DFT results

ReHfS2Se2 in P3m1 by PET-OMat-S (machine-learned potential) (remark: doubtful: it includes the strain energy of another functional's geometry) -> enthalpy of formation -0.69 eV/atom
InGaPAs in P3m1 by PBE+D3 -> enthalpy of formation -0.32 eV/atom
Zn5Ti3 in P4/mmm by r2SCAN+rVV10 (remark: doubtful: it includes the strain energy of another functional's geometry) -> enthalpy of formation -0.24 eV/atom
MnW in Pm-3m by r2SCAN meta-GGA (remark: not the ground state; doubtful: it includes the strain energy of another functional's geometry) -> enthalpy of formation 0.30 eV/atom
TiSiO4 in C2 by DFT (PBE) -> enthalpy of formation -2.91 eV/atom
B2 TiAl in Pm-3m by r2SCAN meta-GGA -> enthalpy of formation -0.31 eV/atom; vs experimental value: TiAl (γ, P4/mmm): formation enthalpy = -75.32 kJ/mol (300 K)
Mo2WTaN4 in Pmm2 by DFT (PBE) -> enthalpy of formation -0.46 eV/atom
CuAgO4 in Amm2 by MACE-MPA-0 (machine-learned potential) (remark: doubtful: it relaxed to a cell whose proportions differ from the given one's by over 8%) -> enthalpy of formation 0.03 eV/atom
AlInLaScO6 in R3 by SevenNet-l3i5 (machine-learned potential) -> enthalpy of formation -2.84 eV/atom
Sn2AuAg5 in Amm2 by DFT (PBE) (remark: doubtful: it includes the strain energy of another functional's geometry) -> enthalpy of formation -0.01 eV/atom
Pt2Ir2GeSi3 in Pm by r2SCAN meta-GGA -> enthalpy of formation -0.70 eV/atom
ZrNb2MoN4 in Cm by DFT (PBE) -> enthalpy of formation -0.95 eV/atom
GaAu2 in I4/mmm by PBEsol+D3(BJ) -> enthalpy of formation -0.17 eV/atom
Al3B5N4As4 in Cm by PET-MAD-S 1.6 (machine-learned potential) -> enthalpy of formation -0.29 eV/atom
MoZrS4 in Cm by PBE+D3(BJ) -> enthalpy of formation -1.15 eV/atom
CoCrBr4 in Cmmm by SevenNet-l3i5 (machine-learned potential) -> enthalpy of formation -0.56 eV/atom
MoS2, freestanding sheet by r2SCAN meta-GGA -> enthalpy of formation -0.98 eV/atom
NiB in Pnma by PET-OMat-S (machine-learned potential) -> enthalpy of formation -0.22 eV/atom; vs experimental value: NiB (Cmcm): formation enthalpy = -46 kJ/mol (quoted from thermochemical reference data)
BaAl2HfO6 in R32 by DFT (PBEsol) (remark: doubtful: it includes the strain energy of another functional's geometry) -> enthalpy of formation -2.98 eV/atom
InGaP2 in Cm by SevenNet-0+D3(BJ) (machine-learned potential) -> enthalpy of formation -0.26 eV/atom
Nb4SbAsP2 in Pc by DFT (PBEsol) -> enthalpy of formation -0.72 eV/atom
Nb3TaS8 in R3m by PBE+D3(BJ) -> enthalpy of formation -1.19 eV/atom
SrCaZrTiO6 in F-43m by DFT (PBE) -> enthalpy of formation -3.14 eV/atom
Ir6ZrCaSi4 in P6/mmm by PET-OMat-S (machine-learned potential) -> enthalpy of formation -0.73 eV/atom